r²SCAN predicts that K4H2ClBr (P2/m) (at a pressure of 2 GPa) has a maximum first-shell bond length around potassium of 3.119 angstrom and a volume strain εV of -10.33 %. PET-OMat-S (machine-learned potential) predicts that trirutile Bi2MgO6 (+1% (001) biaxial strain) has a lowest zone-center optical phonon frequency (negative if imaginary) of 66.44 cm⁻¹. rMS-RPBEl gives Mg4Te7O (R3) (remark: doubtful: the cell and its end members may not have kept one structure) a formation energy referenced to the Pa-3 phases of MgO2 and MgTe2 of 50.88 meV/atom. r²SCAN predicts that ordered LiCl0.5I0.5 (I-42d) (+3% equibiaxial strain in (001), other strain components zero) has a ⟨dNN⟩ of 2.542 angstrom, a d_min(Li–first shell) of 2.448 angstrom and a maximum first-shell bond length around lithium of 2.448 angstrom. PET-OMat-S (machine-learned potential) gives EuGe2-type barium disilicide (+2.4% strain along the [0001] axis, no transverse cell relaxation) (remark: without LO-TO splitting) a maximum zone-center phonon frequency (no LO-TO splitting) of 390 cm⁻¹. In experiments on BaSi2 (orthorhombic, Pnma), the highest zone-centre phonon is 486 cm⁻¹ (film, Raman microscopy). DFT-LDA gives PbSiGe2 (C2/m) (+3% uniaxial strain along [010]) an average volume per atom of 24.9 A^3/atom. RPA@PBEsol gives MnSi2 (manganese disilicide) (Fm-3m) (remark: doubtful: it includes the strain energy of another functional's geometry) a formation energy from the elements of 0.04 eV per atom. PBE0 predicts that TiO2 (titanium dioxide) (P2_1/c) (same cell size and shape as HfO2) (remark: doubtful: a control may not isolate what it is meant to, or may not be quite as described) has a calculated electronic band gap of 4.88 eV. In the lab, unstrained TiO2 (phase not stated) shows a band gap of 3.0 eV (298 K). GGA-PBEsol gives Al4InAs4Sb (R3m) (remark: without LO-TO splitting) a maximum zone-center phonon frequency (no LO-TO splitting) of 372 cm⁻¹. r²SCAN predicts that double perovskite TaLa2NaO6 has a lowest zone-center optical phonon frequency (negative if imaginary) of 62.58 cm⁻¹, a mean electronic dielectric constant ε∞ of 4.197 and a static refractive index n(0) averaged over directions of 2.049. r2SCAN+rVV10 gives GeBi2SeTe3 (R3m) a lowest zone-center optical phonon frequency (negative if imaginary) of 32.14 cm⁻¹. HSE gives ZrKCs2OH5 (I4mm) a calculated electronic band gap of 3.08 eV. HSE06+D3 gives α-As2Te3 (C2/m) (+2% biaxial strain in the (001) plane) a calculated electronic band gap of 0.69 eV. Experiment gives unstrained As2Te3 (monoclinic, C2/m) a band gap of 1.0 eV (0 K). GGA-PBEsol predicts that ordered Hf0.5Zr0.5O2 (Pmn2_1) has a static dielectric constant κ of 26.5. As measured, Hf0.5Zr0.5O2 (alloy) has a static permittivity of 61 (10 nm film, 1 kHz, zero bias, oxygen-deficient (0.1 s ozone dose), mixed orthorhombic/tetragonal, small-signal capacitance). GGA-PBEsol predicts that Cu2InBTe2Se2 (P1) has a lowest zone-center optical phonon frequency (negative if imaginary) of 54.46 cm⁻¹. r2SCAN+D3(BJ) gives InSnSb (P63mc) (+2.4% uniaxial strain along [0001]) an electronic DOS in a window of about ±0.2 eV centered on the Fermi energy of 0.406 states/eV per atom, a strain energy of 2.196 meV/atom and a uniaxial stress σ (positive in tension) of 1.035 GPa. HSEsol gives VZrHfN2 (R3m) (same cell size and shape as HfZrNbN2) a calculated electronic band gap of 0.00 eV. r2SCAN+D3(BJ)-ATM predicts that thortveitite-type scandium pyrogermanate (+3% equibiaxial strain in (100), other strain components zero) has a mean electronic dielectric constant ε∞ of 3.604 and a static refractive index n(0) averaged over directions of 1.898. When unstrained Sc2Ge2O7 (C2/m) is measured, the refractive index is 1.847. SG4 gives rock-salt ZrC (Fm-3m) an electronic DOS in a window of about ±0.2 eV centered on the Fermi energy of 0.153 states/eV per atom and an average Fermi velocity of 5.636 10⁵ m/s. r²SCAN predicts that Cr2Ti (Fd-3m) has an electronic DOS in a window of about ±0.2 eV centered on the Fermi energy of 0.481 states/eV per atom. r²SCAN predicts that Ga2AlNSb2 (Imm2) has a density of 5.529 g/cm³, a ⟨dNN⟩ of 2.203 angstrom, a unit-cell edge length a of 3.868 angstrom, a unit cell dimension b of 11.94 angstrom, a lattice constant c of 5.513 angstrom and a ⟨d⟩ from the N site to its 4 NNs of 2.034 angstrom. HSE gives Pt3Ta (P4/mmm) a Debye temperature derived from elastic moduli of 288.0 K. BLYP gives MoPt2-type Pt2W (ε_[100] = -2.25%, uniaxial) (remark: doubtful) a strain energy of 8.087 meV/atom. GGA-PBEsol predicts that Al2InAs3 (Imm2) (-3.6% (001) biaxial strain) has a calculated minimum direct band gap of 1.092 eV. HSE gives AlGa3PAs3 (R3m) (+2.4% (11-20) biaxial strain) a unit-cell edge length a of 4.040 angstrom, a lattice constant c of 39.94 angstrom, a density of 4.418 g/cm³, a ⟨dNN⟩ of 2.444 angstrom, a d_min(Ga–first shell) of 2.409 angstrom and a maximum first-shell bond length around gallium of 2.508 angstrom. GFN1-xTB (tight binding) predicts that ordered AlP0.5As0.5 (Pmn2_1) has a G_Hill of 33.39 GPa, an aggregate Young's modulus Y (VRH) of 86.21 GPa, a VRH Poisson's ratio of 0.291, an empirical-model Hv of 5.041 GPa, a longitudinal sound velocity vl (polycrystalline) of 6.051 km/s and a vt (polycrystal) of 3.285 km/s. SevenNet-l3i5 (machine-learned potential) gives BiMoBaO6 (P312) (same cell size and shape as BaMoSbO6) (remark: without LO-TO splitting) a maximum zone-center phonon frequency (no LO-TO splitting) of 706 cm⁻¹. WC gives ReHfSi (P-62m) an electronic DOS in a window of about ±0.2 eV centered on the Fermi energy of 0.265 states/eV per atom. CAM-B3LYP gives ZrTi2Sr3O9 (P-3m1) an elastic modulus C33 of 318.7 GPa, an elastic modulus C44 of 118.6 GPa, a VRH Poisson's ratio of 0.247, a longitudinal sound velocity vl (polycrystalline) of 8.040 km/s, a vt (polycrystal) of 4.659 km/s and a Debye temperature derived from elastic moduli of 661.5 K. DFT-LDA predicts that Na5H4F (R-3m) has a calculated minimum direct band gap of 3.999 eV. HLE16 predicts that Ca4SSe3 (P4/mmm) (on the lattice of Sr4SSe3) has a calculated minimum direct band gap of 3.129 eV. PET-MAD-S 1.6 (machine-learned potential) gives CuMo (Pmmn) a formation energy from the elements of 0.24 eV per atom.